DFT results

compound & space group & system & functional & remark & result & lab value \\
\hline
perovskite barium stannate & - & - & MS0 & - & computed widest gap near the Fermi level 1.428 eV; computed gap between filled and empty levels 1.428 eV & band gap 3.17 eV (cubic perovskite, single crystal, 5 K, optical absorption) \\
rhombohedral AlMo₂C (112̄0) & R3m & 9.0 Å thick film & DFT-r2SCAN & - & mean distance to the nearest neighbour 2.212 Å; distance between the film's outermost nuclei 7.810 Å; shortest distance between two atoms 1.984 Å & - \\
orthorhombic SnCo₂Zr₂ (1 0 0) & Cmmm & 7.7 Å thick film & DFT-HSE06 & - & computed band gap 0.00 eV & - \\
tetragonal In₂BaSb & P4mm & neutral point defect v_Sb, cell size N_atoms = 32 & DFT-r2SCAN & - & density of states within about 0.4 eV of the Fermi level 0.328 states/eV per atom & - \\
tetragonal Al₄Ga₃Ba₂Ge & P4̄m2 & neutral point defect Ga_Al (site 3 of 3), 40-atom cell, chemical potentials of the pure elements & r²SCAN+SOC & doubtful: it includes the strain energy of another functional's geometry & formation energy -0.15 eV & - \\
cubic Al₄InCuO₈ & F4̄3m & neutral point defect v_O (next to 3 Al and 1 Cu), cell size N_atoms = 28 & DFT-r2SCAN & - & mean outward shift of the defect site's first shell of neighbours -0.188 Å; largest shift of a host atom 0.759 Å & - \\
hexagonal PdPt₄La & P6/mmm & - & PET-OMat-S (machine-learned potential) & - & bulk modulus 164 GPa & - \\
tetragonal CuCo₂Ta & P4/mmm & - & r²SCAN+SOC & doubtful: the average over energy may be far from the value at the Fermi level itself, and can even change the other way & density of states within about 0.4 eV of the Fermi level 0.283 states/eV per atom & - \\
Hf3FeCo2 & P-3m1 & neutral Fe-on-Hf antisite (next to 7 Co and 1 Fe), 36-atom cell & DFT-r2SCAN & - & density of states within about 0.4 eV of the Fermi level 0.438 states/eV per atom; spin polarisation near the Fermi level 43.83 %; net spin moment of the cell 16.65 μB; largest spin moment on one atom 3.301 μB & - \\
zinc telluride & - & point defect W_Zn, 1 out of 16 & PET-OMat-S (machine-learned potential) & - & substitution energy 4.41 eV & - \\
cubic holmium dodecaboride (0 0 1) & Fm3̄m & 3.7 Å thick film & DFT-r2SCAN & - & largest spin moment on one atom 3.649 μB & - \\
Mn3PtS8 & R-3m & - & TASK & - & computed gap between filled and empty levels 0.000 eV & - \\
rhombohedral AlIn₄As₃Sb₂ (112̄0) & R3m & 4.4 Å thick film & DFT-PBEsol & - & electron affinity 3.70 eV & - \\
zircon (ZrSiO₄) & - & point defect Mg_Si, 1 out of 6 & DFT (LDA) & - & net spin moment of the cell 1.998 μB; largest spin moment on one atom 0.248 μB & - \\
orthorhombic ScAsTe & Pnma & - & DFT-PBEsol & - & volume 21.5 Å³ per atom & - \\
monoclinic Ni₂ZrTe₃ & P2₁/m & - & r²SCAN+D3(BJ) & - & mean distance from Zr to its 10 nearest neighbours 2.886 Å & - \\